{"formula": "tetragonal Ti2Pt2GeSi", "sg": "P-4m2", "xc": "r²SCAN", "ρ [g/cm^3]": 9.45, "cohesive energy [eV per atom]": 5.90}
{"formula": "(210)-oriented beta-NaFeO2-type CdGeN2 surface", "xc": "r²SCAN", "surface energy σ [J m-2]": 1.58}
{"formula": "rhombohedral Fe4Co3Pt", "sg": "R-3m", "xc": "r²SCAN", "max. atomic moment [Bohr magnetons]": 3.15, "magnetic polarization J [T]": 2.21, "absolute spin polarisation at the Fermi level [%]": 67, "FM stabilisation energy against the most favourable competing order [meV per magnetic atom]": 70}
{"formula": "(100)-oriented tetragonal LaPd2Sb2 surface", "sg": "P4/nmm", "xc": "r²SCAN", "work function Φ [eV]": 4.15}
{"formula": "(01-12)-oriented alpha-AgGaO2 surface", "xc": "r²SCAN", "surface energy σ [J m-2]": 0.82}
{"formula": "orthorhombic Zr2Co2Ga3Al7", "sg": "Pmm2", "xc": "r²SCAN", "E_f [eV per atom]": -0.49}
{"formula": "hexagonal KF", "sg": "P63/mmc", "xc": "r2SCAN+rVV10", "total magnetic moment per atom [μB/atom]": 0.00}
{"formula": "orthorhombic NbO(PO4)", "sg": "P212121", "xc": "the study of doping limits (r2SCAN, against HSE06's band edges)", "p-type pinning energy relative to the VBM [eV]": 1.49}
{"formula": "orthorhombic LiAgAu2Ti2O6", "sg": "Cmcm", "xc": "HSE06", "calculated direct band gap [eV]": 2.07, "calculated E_g (with SOC) [eV]": 1.83}
{"formula": "(110)-oriented tetragonal LiBO2 surface", "sg": "I-42d", "xc": "r²SCAN", "IP [eV]": 6.79}
{"formula": "Ba3(AsO4)2", "sg": "R-3m", "case": "(01-15) surface", "xc": "r²SCAN", "surface energy σ [J m-2]": 0.65}
{"formula": "RbKCuVSe4", "sg": "C2", "xc": "r2SCAN+rVV10", "calculated bandgap energy [eV]": 0.98}
{"formula": "tetragonal MgHgTe2", "sg": "P-4m2", "xc": "G₀W₀@r2SCAN, before the exciton", "calculated G0W0 band gap without excitonic effects [eV]": 1.70}
{"formula": "rhombohedral YInSe2", "sg": "R-3m", "xc": "r2SCAN+rVV10", "volume per atom [Å³ per atom]": 28.0}
{"formula": "orthorhombic MgSiAs2", "sg": "Pmc21", "xc": "r²SCAN", "ρ [g/cm^3]": 3.58, "cohesive energy [eV per atom]": 3.40}
{"formula": "orthorhombic CdV7F16", "sg": "Immm", "xc": "r2SCAN+U", "E_f [eV per atom]": -2.92}
{"formula": "trigonal BiAuS2", "sg": "P3121", "xc": "r2SCAN+rVV10", "ρ [g/cm^3]": 8.01, "energy relative to competing phases [meV atom⁻¹]": 55, "cohesive energy [eV per atom]": 3.38}
{"formula": "W2Ge3Si", "sg": "P-4m2", "case": "(111) surface", "xc": "r²SCAN", "surface energy σ [J m-2]": 2.00}
{"formula": "monoclinic Ag16Al16GeTe7S24", "sg": "P2", "xc": "r2SCANh", "calculated bandgap energy [eV]": 1.16}
{"formula": "MnInPO4", "sg": "Pna21", "xc": "r2SCAN+U", "volume per atom [Å³ per atom]": 15.4}
{"formula": "LiTi2O4 spinel", "xc": "r²SCAN", "K_0 [GPa]": 140}
{"formula": "TlInF4", "sg": "P21/m", "xc": "HSE06", "calculated direct band gap [eV]": 4.47, "calculated E_g (with SOC) [eV]": 4.39}
{"formula": "orthorhombic Ba4GeTe2", "sg": "Pbam", "xc": "HSE06", "calculated direct band gap [eV]": 0.76, "calculated E_g (with SOC) [eV]": 0.65}
{"formula": "(20-21)-oriented trigonal RuSi15C16 surface", "sg": "P3m1", "xc": "r²SCAN", "remark": "may be polar", "surface energy σ [J m-2]": 2.92}
{"formula": "orthorhombic Cs2PtTe2", "sg": "Immm", "xc": "HSE06", "calculated direct band gap [eV]": 2.34, "calculated E_g (with SOC) [eV]": 1.75}
{"formula": "monoclinic Mg3In2Si3O12", "sg": "P21/c", "xc": "HSE06", "calculated bandgap energy [eV]": 5.31}
{"formula": "tetragonal La2CoZnB", "sg": "P4/nmm", "xc": "r2SCAN+rVV10", "remark": "the magnetic order is undecided", "total magnetic moment per atom [μB/atom]": 0.04}
{"formula": "orthorhombic NdOsB4", "sg": "Pbam", "xc": "r²SCAN", "remark": "4f moments left out", "total magnetic moment per atom [μB/atom]": 0.00}
{"formula": "(110)-oriented monoclinic Li6TlSn8Br24 surface", "sg": "C2", "xc": "r²SCAN", "remark": "perhaps lowered by a distortion", "surface energy σ [J m-2]": 0.12}
{"formula": "tetragonal Rh2TiIn", "sg": "I4/mmm", "case": "neutral titanium monovacancy (VTi), Ti-rich", "xc": "r²SCAN", "defect formation enthalpy ΔH_f [eV]": 3.00}
{"formula": "chalcopyrite LiGaTe2", "sg": "I-42d", "xc": "first-order quasi-harmonic phonons in HSE06 (with r2SCAN's k-mesh correction)", "HSE06 share of the thermal expansion from γ > 0 modes offset by γ < 0 modes at 300 K [%]": 10, "HSE06 axial thermal expansivity along a at T = 300 K [ppm/°C]": 19.1, "thermal expansion coefficient along the b axis at 300 K (HSE06) [ppm/°C]": 19.1, "thermal expansion coefficient along the c axis at 300 K (HSE06) [ppm/°C]": -1.7, "CLTE in the direction of lowest expansion (HSE06, 300 K) [ppm/°C]": -1.7, "highest linear CTE in any direction at 300 K from HSE06 [ppm/°C]": 19.1, "measured": "linear thermal expansion coefficient = 19.1 10⁻⁶/K (chalcopyrite, in the basal plane, 303 to 563 K, variable-temperature powder XRD), linear thermal expansion coefficient = -8.6 10⁻⁶/K (chalcopyrite, along c, 303 to 563 K, variable-temperature powder XRD)"}
{"formula": "tetragonal Sr4Bi2O", "sg": "I4mm", "case": "bismuth-site selenium (SeBi)", "xc": "a hydrogen-like model (on r2SCAN+rVV10's band mass)", "remark": "a hydrogen-like estimate", "HSE06 ionization energy of the deepest defect level, measured from the nearer band edge [eV]": 0.01, "selenium donor binding energy below the conduction band edge with the HSE06 hybrid functional [eV]": 0.01}